DFT results

[DFT (r2SCAN)] rhombohedral Mg2NiCu3 (R-3m, rhombohedral): a = 4.853 Å, lattice constant c = 12.09 Å, ρ_calc = 6.016 g cm⁻³, mean distance to the closest neighbouring atom = 2.570 Å
[DFT (r2SCAN)] trigonal Ta2TiSi3C6 (P3m1, trigonal), biaxially strained by +3% in the (11-20) plane: a = 3.270 Å, lattice constant c = 16.72 Å, ρ_calc = 6.216 g cm⁻³, mean distance to the closest neighbouring atom = 1.977 Å, shortest bond length from Ti to its first coordination sphere = 2.010 Å, longest Ti–X distance (X = first-shell neighbor) = 2.191 Å
[hybrid DFT (HSE06)] SrCa2Te3 (C2/m), Immm order: a = 4.583 Å, unit-cell parameter b = 6.506 Å, lattice constant c = 13.76 Å, ρ_calc = 4.456 g cm⁻³, mean distance to the closest neighbouring atom = 3.204 Å
[r2SCAN+D3(BJ)] GaSb2Se (R3m): a = 3.944 Å, lattice constant c = 23.61 Å, ρ_calc = 6.142 g cm⁻³, mean distance to the closest neighbouring atom = 2.704 Å, shortest bond length from Ga to its first coordination sphere = 2.559 Å, longest Ga–X distance (X = first-shell neighbor) = 2.559 Å
[HSE06+D3] trigonal W3S2Se4 (P3m1, trigonal): a = 3.223 Å, lattice constant c = 19.98 Å, ρ_calc = 8.607 g cm⁻³, mean distance to the closest neighbouring atom = 2.474 Å, shortest bond length from W to its first coordination sphere = 2.409 Å, longest W–X distance (X = first-shell neighbor) = 2.507 Å
[DFT (PBEsol)] monoclinic Rh5Co (P2/m, monoclinic), parallel (FM) spin order: a = 4.578 Å, unit-cell parameter b = 2.652 Å, lattice constant c = 6.463 Å, ρ_calc = 12.14 g cm⁻³, mean distance to the closest neighbouring atom = 2.609 Å
[DFT (PBEsol)] orthorhombic Co3Ni3GeSi5 (Pmm2, orthorhombic), biaxially strained by -0.5% in the (001) plane: a = 2.849 Å, unit-cell parameter b = 3.331 Å, lattice constant c = 14.24 Å, ρ_calc = 6.953 g cm⁻³, mean distance to the closest neighbouring atom = 2.332 Å, shortest bond length from Ge to its first coordination sphere = 2.344 Å
[DFT (r2SCAN)] monoclinic Rh6PdCu (C2/m, monoclinic), biaxially strained by +0.75% in the (001) plane: a = 8.544 Å, unit-cell parameter b = 11.47 Å, lattice constant c = 7.536 Å, ρ_calc = 11.89 g cm⁻³, mean distance to the closest neighbouring atom = 2.648 Å, shortest bond length from Pd to its first coordination sphere = 2.680 Å
[rVV10] monoclinic C10H8N2S2 (P2_1/c, monoclinic): a = 8.140 Å, unit-cell parameter b = 6.459 Å, lattice constant c = 9.574 Å, ρ_calc = 1.580 g cm⁻³, mean distance to the closest neighbouring atom = 1.247 Å, β (conventional cell) = 113.1 degrees
[DFT (r2SCAN)] orthorhombic Pd2Pt6Si (Immm, orthorhombic), -0.5% [010] uniaxial strain: a = 3.917 Å, unit-cell parameter b = 8.198 Å, lattice constant c = 8.331 Å, ρ_calc = 17.52 g cm⁻³, mean distance to the closest neighbouring atom = 2.690 Å, shortest bond length from Si to its first coordination sphere = 2.691 Å
[hybrid DFT (HSE06)] monoclinic ScAgV2O7 (C2, monoclinic), -1.6% [100] uniaxial strain: a = 7.206 Å, unit-cell parameter b = 8.715 Å, lattice constant c = 4.972 Å, ρ_calc = 4.014 g cm⁻³, mean distance to the closest neighbouring atom = 1.787 Å, shortest bond length from Ag to its first coordination sphere = 2.348 Å
[DFT (r2SCAN)] orthorhombic Sc2HfNiCu2Al3 (Amm2, orthorhombic), biaxially strained by +2.4% in the (001) plane: a = 3.746 Å, unit-cell parameter b = 12.03 Å, lattice constant c = 6.617 Å, ρ_calc = 5.960 g cm⁻³, mean distance to the closest neighbouring atom = 2.584 Å, shortest bond length from Ni to its first coordination sphere = 2.483 Å
[DFT (PBEsol)] La2Co4SiGeN2 (Amm2), no spin: a = 6.760 Å, unit-cell parameter b = 3.790 Å, lattice constant c = 10.78 Å, ρ_calc = 7.726 g cm⁻³, mean distance to the closest neighbouring atom = 2.068 Å
[DFT (PBEsol)] perovskite NdGaO3, biaxially strained by +3% in the (001) plane: a = 5.674 Å, unit-cell parameter b = 7.896 Å, lattice constant c = 5.255 Å, ρ_calc = 7.391 g cm⁻³, mean distance to the closest neighbouring atom = 2.054 Å, shortest bond length from Nd to its first coordination sphere = 2.331 Å; vs experiment: NdGaO3 (perovskite, Pnma): a = 3.841 Å (pseudocubic lattice parameter, on the paper's own axes); unstrained NdGaO3 (perovskite, Pnma): density = 7.561 g/cm³ (from unit-cell volume)
[DFT (r2SCAN)] orthorhombic Hg4ZnSe4Te (Imm2, orthorhombic), biaxially strained by -2% in the (001) plane: a = 4.258 Å, unit-cell parameter b = 4.284 Å, lattice constant c = 31.80 Å, ρ_calc = 7.507 g cm⁻³, mean distance to the closest neighbouring atom = 2.632 Å, shortest bond length from Hg to its first coordination sphere = 2.669 Å
[DFT (r2SCAN)] hexagonal Nb4TiC3 (P6_3/mmc, hexagonal): a = 3.132 Å, lattice constant c = 25.05 Å, ρ_calc = 7.111 g cm⁻³, mean distance to the closest neighbouring atom = 2.302 Å, shortest bond length from Nb to its first coordination sphere = 2.171 Å, longest Nb–X distance (X = first-shell neighbor) = 2.244 Å
[hybrid DFT (HSE06)] monoclinic Pb7SnS6Se2 (C2/m, monoclinic), biaxially strained by -0.5% in the (100) plane: a = 14.14 Å, unit-cell parameter b = 4.218 Å, lattice constant c = 14.62 Å, ρ_calc = 7.420 g cm⁻³, mean distance to the closest neighbouring atom = 2.962 Å, shortest bond length from Se to its first coordination sphere = 3.036 Å
[DFT (r2SCAN)] TiCo4Al3 (I4/mmm), at 3 GPa: a = 4.023 Å, lattice constant c = 11.42 Å, ρ_calc = 6.552 g cm⁻³, mean distance to the closest neighbouring atom = 2.454 Å, shortest bond length from Co to its first coordination sphere = 2.447 Å, longest Co–X distance (X = first-shell neighbor) = 2.475 Å
[hybrid DFT (HSE06)] tetragonal Cs2GeClBr5 (I4mm, tetragonal): a = 7.704 Å, lattice constant c = 10.95 Å, ρ_calc = 3.950 g cm⁻³, mean distance to the closest neighbouring atom = 2.753 Å
[hybrid DFT (HSE06)] monoclinic Cu2GeS3, biaxially strained by -3% in the (100) plane: a = 6.549 Å, unit-cell parameter b = 10.99 Å, lattice constant c = 6.242 Å, ρ_calc = 4.595 g cm⁻³, mean distance to the closest neighbouring atom = 2.221 Å, shortest bond length from Ge to its first coordination sphere = 2.169 Å; vs experiment: Cu2GeS3 (Cc): a = 5.3 Å (on the paper's own axes); unstrained Cu2GeS3 (Cc): density = 4.36 g/cm³
[DFT (PBEsol)] orthorhombic TiMoNiSi3 (Amm2, orthorhombic): a = 3.407 Å, unit-cell parameter b = 3.617 Å, lattice constant c = 13.05 Å, ρ_calc = 5.924 g cm⁻³, mean distance to the closest neighbouring atom = 2.432 Å
[HSE06+D3] triclinic IBr3 (P-1, triclinic), at p = 4 GPa: a = 5.366 Å, unit-cell parameter b = 5.718 Å, lattice constant c = 8.321 Å, ρ_calc = 5.234 g cm⁻³, mean distance to the closest neighbouring atom = 2.580 Å, shortest bond length from I to its first coordination sphere = 2.490 Å
[HSE06+D3] rhombohedral CIN (R3m, rhombohedral): a = 7.071 Å, lattice constant c = 5.861 Å, ρ_calc = 3.002 g cm⁻³, mean distance to the closest neighbouring atom = 1.439 Å; vs experiment: a = 6.87, c = 6.02 Å (hexagonal)
[DFT (r2SCAN)] Bi2AsSeCl (I-4m2), at 1 GPa: a = 4.567 Å, lattice constant c = 13.15 Å, ρ_calc = 7.356 g cm⁻³, mean distance to the closest neighbouring atom = 2.986 Å, shortest bond length from Se to its first coordination sphere = 3.611 Å, longest Se–X distance (X = first-shell neighbor) = 4.002 Å
[DFT (PBEsol)] triclinic Sc10FeRu (P-1, triclinic): a = 5.746 Å, unit-cell parameter b = 6.483 Å, lattice constant c = 7.704 Å, ρ_calc = 4.004 g cm⁻³, mean distance to the closest neighbouring atom = 2.740 Å
[r2SCAN+D3(BJ)] NbMo3Se6Te2 (P3m1), +1.6% biaxial strain in the (0001) plane: a = 3.453 Å, lattice constant c = 26.21 Å, ρ_calc = 6.811 g cm⁻³, mean distance to the closest neighbouring atom = 2.591 Å, shortest bond length from Mo to its first coordination sphere = 2.546 Å, longest Mo–X distance (X = first-shell neighbor) = 2.715 Å
[DFT (PBEsol)] orthorhombic Ga2Te3 (Imm2, orthorhombic): a = 4.142 Å, unit-cell parameter b = 12.43 Å, lattice constant c = 5.943 Å, ρ_calc = 5.666 g cm⁻³, mean distance to the closest neighbouring atom = 2.599 Å; vs experiment: Ga2Te3 (cubic, F-43m): density = 5.57 g/cm³ (298 K)
[DFT (r2SCAN)] rhombohedral Cd7ZnSeTe7 (R3m, rhombohedral): a = 4.559 Å, lattice constant c = 89.56 Å, ρ_calc = 5.638 g cm⁻³, mean distance to the closest neighbouring atom = 2.768 Å
[hybrid DFT (HSE06)] stannite-type CuMn2InSe4 (I-42m), -1% uniaxial strain along [110]: a = 5.837 Å, lattice constant c = 11.85 Å, ρ_calc = 4.968 g cm⁻³, mean distance to the closest neighbouring atom = 2.500 Å, shortest bond length from In to its first coordination sphere = 2.598 Å, longest In–X distance (X = first-shell neighbor) = 2.602 Å; vs experiment: unstrained CuMn2InSe4 (I-42m): a = 5.811, c = 11.574 Å (powder X-ray diffraction)
[DFT (PBEsol)] tetragonal URh2Si2 (I4/mmm, tetragonal), biaxially strained by +3.6% in the (110) plane: a = 4.007 Å, lattice constant c = 10.38 Å, ρ_calc = 9.982 g cm⁻³, mean distance to the closest neighbouring atom = 2.543 Å, shortest bond length from Si to its first coordination sphere = 2.423 Å, longest Si–X distance (X = first-shell neighbor) = 2.462 Å; vs experiment: unstrained URh2Si2 (I4/mmm): a = 3.994, c = 9.993 Å (diffraction)
[DFT (r2SCAN)] antifluorite Mg2Pb: a = 6.824 Å, ρ_calc = 5.348 g cm⁻³, mean distance to the closest neighbouring atom = 2.955 Å; vs experiment: a = 6.85 Å (antifluorite), density = 5.1 g/cm³ (antifluorite)
[DFT (r2SCAN)] trigonal In3N2Sb (P31m, trigonal), +2% [0001] uniaxial strain: a = 6.712 Å, lattice constant c = 6.504 Å, ρ_calc = 6.468 g cm⁻³, mean distance to the closest neighbouring atom = 2.295 Å, shortest bond length from N to its first coordination sphere = 2.150 Å, longest N–X distance (X = first-shell neighbor) = 2.331 Å